Calculated properties

Task: estimate the r²SCAN result for SrYAg2 (space group P4/mmm).
Answer: bulk resistivity at room temperature 21.0 μΩ cm

Task: estimate the GGA-PBEsol result for VSiC2 (space group Pmn21).
Answer: bulk resistivity at room temperature 83.2 μΩ cm

Q: What does GGA-PBEsol give for LaRuNiP2 (space group I-4m2)?
A: The bulk resistivity at room temperature is 120.7 μΩ cm.

Task: estimate the r²SCAN result for ZrVB4 (space group P6/mmm).
Answer: bulk resistivity at room temperature 8.8 μΩ cm

Task: estimate the GGA-PBEsol result for LaZnAs (space group P3m1) (remark: doubtful).
Answer: bulk resistivity at room temperature 51.1 μΩ cm

Task: estimate the GGA-PBEsol result for Mo2VC2 (space group R-3m) (lattice fixed to that of Ta2VC2).
Answer: bulk resistivity at room temperature 43.6 μΩ cm

Q: What does GGA-PBEsol give for TiTaNb6 (space group Amm2)?
A: The bulk resistivity at room temperature is 39.2 μΩ cm.

Q: What does r²SCAN give for NbMoSi2 (space group Imm2) (lattice fixed to that of NbMoAs2)?
A: The bulk resistivity at room temperature is 55.7 μΩ cm.

Task: estimate the GGA-PBEsol result for Sc3RuAg2 (space group P4/mmm) (lattice fixed to that of Sc3RuPt2).
Answer: bulk resistivity at room temperature 12.0 μΩ cm

Q: What does r²SCAN give for Ti2Nb3 (space group R-3m) (lattice fixed to that of Ti2W3)?
A: The bulk resistivity at room temperature is 48.8 μΩ cm.

Q: What does r²SCAN give for MgSc2N (space group R-3m)?
A: The bulk resistivity at room temperature is 35.4 μΩ cm.

Task: estimate the GGA-PBEsol result for Nb2Ti2CN2 (space group Imm2).
Answer: bulk resistivity at room temperature 39.0 μΩ cm

Q: What does r²SCAN give for Sc2ZrRu3Si3 (space group Amm2)?
A: The bulk resistivity at room temperature is 55.2 μΩ cm.

Task: estimate the GGA-PBEsol result for W4Ti3 (space group R3m).
Answer: bulk resistivity at room temperature 29.7 μΩ cm

Task: estimate the r²SCAN result for NbMo2Si6 (space group C222).
Answer: bulk resistivity at room temperature 43.7 μΩ cm

Task: estimate the r²SCAN result for ScRhCu2 (space group P4/mmm).
Answer: bulk resistivity at room temperature 11.1 μΩ cm

When Ni3Si (Pm-3m) is measured, the resistivity is 80 μΩ cm (295 K, lower end of the range 80–90 quoted in a review's table).
Q: What does r²SCAN give for β1-trinickel silicide (remark: doubtful)?
A: The bulk resistivity at room temperature is 35.9 μΩ cm.

Task: estimate the GGA-PBEsol result for MgTaCu2 (space group P4/mmm).
Answer: bulk resistivity at room temperature 16.5 μΩ cm

Experiment gives unstrained W (Im-3m) a resistivity of 5.5 μΩ cm (bulk value).
Task: estimate the GGA-PBEsol result for alpha-tungsten (+1% [111] uniaxial strain, lateral dimensions fixed).
Answer: bulk resistivity at room temperature 5.3 μΩ cm

Q: What does GGA-PBEsol give for ordered Hf0.5Ti0.5N (space group Pmma)?
A: The bulk resistivity at room temperature is 21.6 μΩ cm.

Task: estimate the GGA-PBEsol result for ZrTiCSe (space group P-6m2).
Answer: bulk resistivity at room temperature 18.1 μΩ cm

Q: What does r²SCAN give for PdGaAl (space group F-43m) (remark: doubtful: two programs disagree under PBEsol)?
A: The bulk resistivity at room temperature is 8.3 μΩ cm.

Task: estimate the r²SCAN result for Hf2ZrRh (space group P4/mmm).
Answer: bulk resistivity at room temperature 47.9 μΩ cm

Task: estimate the r²SCAN result for NbTi5C3N3 (space group P4mm).
Answer: bulk resistivity at room temperature 25.4 μΩ cm

Task: estimate the r²SCAN result for RuNi (space group P-3m1).
Answer: bulk resistivity at room temperature 13.2 μΩ cm

Q: What does GGA-PBEsol give for ZrNi6P4 (space group P-6m2)?
A: The bulk resistivity at room temperature is 59.4 μΩ cm.

Q: What does r²SCAN give for AgLaCuGa2 (space group I-4m2) (lattice fixed to that of MgLaCuGa2)?
A: The bulk resistivity at room temperature is 34.1 μΩ cm.

Q: What does r²SCAN give for Sr2PdCuAs2 (space group P-6m2) (remark: doubtful)?
A: The bulk resistivity at room temperature is 27.0 μΩ cm.

Q: What does GGA-PBEsol give for YScZn2 (space group P4/mmm)?
A: The bulk resistivity at room temperature is 52.3 μΩ cm.

Task: estimate the r²SCAN result for Rh2As (space group Fm-3m).
Answer: bulk resistivity at room temperature 4.5 μΩ cm

Task: estimate the r²SCAN result for V6CN5 (space group Amm2).
Answer: bulk resistivity at room temperature 21.2 μΩ cm

Q: What does GGA-PBEsol give for NiAs-type scandium monotelluride?
A: The bulk resistivity at room temperature is 45.9 μΩ cm.